| Formula | Symmetry | Case | Method | Remark | Theoretical bandgap energy [eV] | observed |
|---|---|---|---|---|---|---|
| cubic Mg2Si | - | at the r²SCAN equilibrium geometry | G₀W₀@PBE | - | 0.62 | band gap = 0.77 eV (antifluorite, 0 K) |
| delta-CsPbI3 | Pnma | - | GGA-PBE | - | 2.52 | - |
| GdCd4O(BO3)3 | Cm | on the r2SCAN structure | HSE | - | 3.71 | - |
| FeBr2 | P-3m1 | - | B3LYP | it relaxed far from the starting structure | 3.46 | - |
| orthoferrite SmFeO3 | No. 62 | - | BLYP | 4f levels left out | 0.56 | optical gap = 2.06 eV |
| VOCl | No. 59 | - | vdW-DF2 | - | 0.41 | band gap = 2.0 eV (bulk) |
| Li2Mo2O5(SeO3)2 | No. 31 | - | HSE | - | 3.77 | - |
| Ba2GaSe4 | P21/c | on the r2SCAN+rVV10 structure | G₀W₀@HSE06 | - | 2.71 | band gap = 1.63 eV (UV/vis/NIR diffuse reflectance) |
| cubic RbCaF3 | - | - | HSEsol | - | 8.66 | band gap = 10.8 eV (perovskite, impurity luminescence excitation spectrum) |
| Cs2MgSn3Se8 | No. 19 | - | revPBE+D3 | - | 1.20 | band gap = 1.92 eV (orthorhombic) |
| La3LuSe6 | No. 58 | - | r2SCAN0 | - | 1.95 | band gap = 1.26 eV (powder, diffuse reflectance) |
| TlInP2Se6 | No. 2 | cell and ions relaxed in r2SCAN+rVV10 | mTASK | - | 2.59 | - |
| chalcopyrite CuFeS2 | - | at the r²SCAN equilibrium geometry | B3LYP | - | 1.71 | band gap = 0.53 eV (chalcopyrite) |
| chalcopyrite ZnGeAs2 | - | at the r²SCAN equilibrium geometry | G₀W₀@r2SCAN | - | 1.02 | band gap = 1.15 eV (chalcopyrite, 300 K) |
| Ba2YInTe5 | Cmc21 | - | HSEsol | - | 1.38 | band gap = 1.36 eV (powder, diffuse reflectance) |
| β-LiGaO2 | - | - | optB86b-vdW | - | 3.27 | band gap = 5.6 eV (orthorhombic) |
| rock-salt LiCl | No. 225 | at the r²SCAN equilibrium geometry | G₀W₀@r2SCAN | - | 9.55 | band gap = 9.4 eV (rock salt, mostly low-temperature values) |
| spinel ZnSc2S4 | - | - | PBE+D3 | - | 0.50 | band gap = 2.07 eV (powder, diffuse reflectance) |
| langbeinite-type Tl2Cd2(SO4)3 | - | - | r2SCAN+D4 | - | 5.06 | - |
| calciotantite (CaTa4O11) | - | at the r²SCAN equilibrium geometry | r2SCANh | - | 4.92 | band gap = 4.5 eV (optical transmission) |
| M'-YTaO4 | No. 13 | - | HSE | - | 5.76 | optical gap = 5.1 eV (at an unstated temperature, from absorption and luminescence, on a powder) |
| AuSe | No. 12 | - | revPBE | it relaxed far from the starting structure | 1.12 | band gap = 0.6 eV (α, bulk) |
| zinc-blende BP | No. 216 | - | HSE | - | 1.95 | band gap = 2.0 eV (adamantine, 300 K) |
| AgAlTe2 | No. 122 | - | HSE | - | 2.08 | band gap = 2.27 eV (chalcopyrite, 300 K) |